Within GFN1-xTB (tight binding), Al3 As2 P1 [Imm2, No. 44] is found to have a volume of 21.5 Å³ per atom.
The (100) face of Bi1 Cu1 In1 Zr1 [P4/nmm, No. 129] (6.3 Å slab) was studied in DFT-PBE, where its work function equals 4.05 eV.
Nb1 Ni3 [Pmmn, No. 59] was studied in DFT-PBE, where its energy of formation equals -0.32 eV per atom. Experimentally, it has a formation enthalpy of -127.2 kJ/mol, or -0.3296 eV/atom (powder, calorimetry).
Within DFT-r2SCAN, a neutral P vacancy (next to 6 Cr) in WCr2P3 [P-6m2] (24-atom cell) is found to have a density of states within about 0.4 eV of the Fermi level of 0.664 states/eV per atom.
A V(Si)[0] center in alpha-cristobalite silicon dioxide [P4₁2₁2, No. 92] (silicon-rich, 24 atoms/cell) was studied in DFT-PBE, where its defect formation energy equals 15.70 eV.
Within DFT (LDA), the (010) surface of AgInS2 [Pna21] (8.2 Å film) is found to have an ionization potential of 6.01 eV.
Within DFT-r2SCAN, the (100) surface of Co3Al8 [C2/m] (8.1 Å film) is found to have a work function of 3.95 eV.
Within DFT-PBEsol, Cs2 H6 Pt1 [Fm3̄m, No. 225] is found to have an energy of formation of -0.44 eV per atom.
The (110) surface of rock-salt InSe [Fm-3m] (8.4 Å film) was studied in DFT-r2SCAN, where its density of states within about 0.2 eV of the Fermi level equals 0.177 states/eV per atom.
Within DFT-PBEsol, ZrTiGe2 [Pmma] is found to have a lattice constant a of 7.602 Å, a lattice constant b of 3.812 Å and a lattice constant c of 4.728 Å.
Al1 Co1 Ni1 Ti1 [P4mm, No. 99] was studied in DFT (LDA) (remark: doubtful: it includes the strain energy of another functional's geometry), where its energy of formation equals -0.54 eV per atom.
The (100) surface of AuCuSn2 [Pnnm] (10.5 Å film) was studied in PBE+D3(BJ), where its work function equals 4.47 eV.
Within WC, Co2Al5 [C2/m] is found to have a density of states within about 0.2 eV of the Fermi level of 0.388 states/eV per atom.
The (110) face of beta-silicon carbide (9.2 Å thick hydrogen-passivated film) was studied in DFT-r2SCAN, where its ionization potential equals 5.27 eV.
Within PET-OMat-S (machine-learned potential), a V(In)[0] center (site 3 of 3) in ordered In₀.₅Al₀.₅N [P3m1, No. 156] (36-atom simulation cell, with respect to the elemental phases) is found to have a defect formation energy of 5.57 eV.
ordered CdS₀.₅Se₀.₅ [P3m1, No. 156] was studied in Stillinger-Weber (force field), where its volume equals 26.2 Å³ per atom.